Simulation summary

Formula, Symmetry, System, Theory, Calculated band gap [eV], experiment
ordered Cs₀.₅Rb₀.₅InCl₃, No. 216, -, DFT-r2SCAN, 1.7, -
ordered Ga₀.₈₇₅Al₀.₁₂₅P₀.₃₇₅As₀.₆₂₅, No. 6, -, HSE06@PBE, 1.8, -
MgCoTi2O6, R3, "+3.6% uniaxial strain along [1-100], other dimensions held", RPBE, 0.5, -
LaLuO3, P3m1, -, DFT-HSE06, 5.8, "LaLuO3 (Pnma): optical gap = 5.6 eV (at an unstated temperature, on a single crystal)"
GeBiSbTe₄, -, "2D sheet, uniaxial strain of +0.75% parallel to the shortest primitive vector", DFT-r2SCAN, 1.0, -
Ga3PAs2, P3m1, on the lattice of In3PAs2, DFT (LDA), 0.0, -
Cu2FeSnS4, Fmm2, -, LAK, 0.3, "Cu2FeSnS4 (I-42m): band gap = 1.52 eV (powder, flower-like particles, microwave synthesis)"
WMoSe3Te, P3m1, -4.5% uniaxial strain along [1-100], TASK, 1.0, -
gallium(II) sulfide, No. 186, -, DFT-HSE06, 2.3, "GaS (phase not stated): band gap = 2.5 eV (indirect, bulk)"
ordered KTa₀.₅Nb₀.₅O₃, No. 99, "under biaxial strain of +1.6% in the (001) plane, other dimensions fixed", HSE06@PBE, 3.4, unstrained KTa0.5Nb0.5O3 (alloy): band gap = 3.6 eV
Sc₂GaAl₃N₆, No. 156, -, GW (G0W0@PBE), 2.3, -
Al3As2Sb, Cm, +1% biaxial strain in the (001) plane, DFT (LDA), 1.1, -